Calculated properties

Al₅P₄As (I4̄, #82) was studied in PBEsol, where its bulk modulus equals 84 GPa.
Within PBE, InGa5P6 (Cm) is found to have an electron effective mass of 0.12 m_e.
Within rSCAN, an isolated sheet of MoSe₂ (molybdenum diselenide) is found to have an ionization potential of 5.60 eV.
Cd₃Zn₄O₇ (Imm2, #44) was studied in r2SCAN, where its computed smallest direct gap equals 0.436 eV.
Within r²SCAN+rVV10, HfVSe4 (P4/mmm) is found to have a magnetic moment of 0.34 μB/atom.
In experiments on FeNi (tetrataenite, P4/mmm), the density is 8.28 g/cm³. FeNi (R3̄m, #166) was studied in PBEsol, where its density equals 8.822 g/cm³, its mean distance to the nearest neighbour equals 2.473 Å, its lattice constant a equals 2.473 Å, its lattice constant c equals 12.21 Å and its mean distance from the Fe site to its 12 nearest neighbours equals 2.480 Å.
Within PBE+D3(BJ), SbGaAs2 (P-4m2) is found to have a density of states within about 0.2 eV of the Fermi level of 0.479 states/eV per atom and a mean Fermi velocity of 5.567 10⁵ m/s.
When NbN (hexagonal epsilon-NbN, P63/mmc) is measured, the bulk modulus is 373.3 GPa (ceramic, 300 K, ultrasonic interferometry). Within MACE-MPA-0 (machine-learned potential), δ′-niobium nitride (P6₃/mmc, #194) is found to have a bulk modulus of 403 GPa.
Within CHGNet 0.3.0+D3(BJ) (machine-learned potential), cubic cesium lead fluoride (under uniaxial strain of +1% in the [001] direction, other dimensions fixed) is found to have a lowest optical phonon at the zone centre (negative if imaginary) of -31.90 cm⁻¹.
Within SevenNet-0 (machine-learned potential), CoPt₃GeSi₃ (Pm, #6) (+2% (010) biaxial strain) is found to have an energy relative to the unstrained cell of 3.261 meV/atom and a mean in-plane stress, positive in tension of 1.683 GPa.
Within SCAN, GeSi₃C₃Sn (P3m1, #156) is found to have a density of states within about 0.2 eV of the Fermi level of 0.140 states/eV per atom.
Within PBE, HoMn₂CAs (Cmcm, #63) is found to have a lattice constant a of 3.695 Å, a lattice constant b of 10.64 Å and a lattice constant c of 7.086 Å.
Within PBEsol, Fe₉PtSn₂ (Cmmm, #65) is found to have a lattice constant a of 5.247 Å, a lattice constant b of 15.74 Å, a lattice constant c of 3.731 Å, a density of 10.08 g/cm³ and a mean distance to the nearest neighbour of 2.588 Å.
Cr2AlNbSe6 (R3) (+1.5% biaxial strain in the (0001) plane) was studied in r2SCAN, where its density of states within about 0.2 eV of the Fermi level equals 0.252 states/eV per atom, its spin polarisation near the Fermi level equals -95.77 % and its largest spin moment on one atom equals 2.927 μB.
Be₂Gd₂O₅ (C2/c, #15) was studied in PBE+U, where its volume equals 10.8 Å³/atom.
Within PBE, SbIn2Bi3 (P-6m2) (+3% biaxial strain in the (10-10) plane, other dimensions held) (remark: doubtful) is found to have an energy relative to the unstrained cell of 14.46 meV/atom.
Within HSE06@PBE, PbCdS2 (R3m) (on the lattice of PbCdSe2) is found to have a computed band gap of 2.12 eV.
NiCu₃ (Pm3̄m, #221) (using the PtCu₃ cell parameters) was studied in LDA (remark: doubtful), where its density of states within about 0.2 eV of the Fermi level equals 0.582 states/eV per atom.
ZrGeSi₂O₈ (Pm, #6) was studied in SevenNet-0 (machine-learned potential), where its volume equals 9.7 Å³/atom.
Within PBE, an isolated sheet of WMoS₄ is found to have an ionization potential of 5.73 eV.
Within rigid-ion Morse (force field), ilmenite-type ZnSnO3 (R-3) is found to have a lowest optical phonon at the zone centre (negative if imaginary) of 128.9 cm⁻¹.
Within r2SCAN, AuVO₂ (Ama2, #40) is found to have a magnetic moment of 0.00 μB/atom.
Within r²SCAN+rVV10, ZrVSe₂Te₂ (Pm, #6) is found to have a volume of 25.9 Å³/atom.
An isolated sheet of VReS₂Se₂ was studied in rSCAN (remark: doubtful), where its electron affinity equals 4.76 eV.